Computed values

crystal	space group	system	lab value	theory	remark	top optical phonon [cm-1]
Ta$_{2}$O$_{5}$ (ditantalum pentoxide)	Pmmn, No. 59	-	-	GGA-PBEsol	without LO-TO splitting	991
tetragonal silicon(IV) sulfide	I-42d, No. 122	+1.6% biaxial strain in the (001) plane, other dimensions held	unstrained SiS2 (bulk chain structure of edge-sharing tetrahedra, Ibam): highest zone-centre phonon 630 cm⁻¹ (Raman)	r²SCAN	without LO-TO splitting	539
AlAsGa$_{2}$Sb$_{2}$	I-4m2, No. 119	-	-	HSE	without LO-TO splitting	268
SrCa2As2	P-3m1	+1.2% biaxial strain in the (0001) plane	-	r2SCAN+D3(BJ)-ATM	without LO-TO splitting	216
Be2Sn2PAs3	C2	+3% biaxial strain in the (001) plane	-	PET-OMAD-S (machine-learned potential)	without LO-TO splitting	516
As$_{4}$OS$_{3}$	P1, No. 1	+3% biaxial strain in the (001) plane	-	r2SCAN+D3(BJ)	without LO-TO splitting	508
moganite (silicon(IV) oxide)	-	+1.5% biaxial strain in the (010) plane	unstrained SiO2 (P42/mnm): highest zone-centre phonon 966.2 cm⁻¹ (Raman)	r2SCAN+D3(BJ)-ATM	without LO-TO splitting	1203
ordered PtI$_{0.5}$Br$_{1.5}$	P1, No. 1	-	-	GGA-PBEsol	without LO-TO splitting	242
Hg$_{3}$Mg$_{2}$Se$_{3}$SnTe$_{3}$	Cm, No. 8	-	-	r²SCAN	without LO-TO splitting	272
BrCl$_{3}$Cs$_{2}$I$_{2}$Pb$_{2}$	Amm2, No. 38	+5.4% shear strain between [100] and [001]	-	r²SCAN	without LO-TO splitting	217
ordered InAs$_{0.8}$Sb$_{0.2}$	R3m, No. 160	-0.75% uniaxial strain along [11-20]	-	PET-MAD-S 1.6 (machine-learned potential)	without LO-TO splitting	224
Ta$_{2}$TiW$_{2}$	C2/m, No. 12	-	-	PET-MAD-S 1.6 (machine-learned potential)	without LO-TO splitting	197
W3MoS3Se5	P3m1	-	-	r2SCAN+D3(BJ)	without LO-TO splitting	422
Ag$_{7}$Sn	Fm-3m, No. 225	-	-	GGA-PBEsol	without LO-TO splitting	172
Al$_{2}$SSe$_{3}$Sn$_{2}$	Fmm2, No. 42	-1.5% uniaxial strain along [010]	-	PET-OMat-S (machine-learned potential)	without LO-TO splitting	428
CH$_{4}$ (methane)	C2/c, No. 15	at 6 GPa	-	HSE06+D3	without LO-TO splitting	3249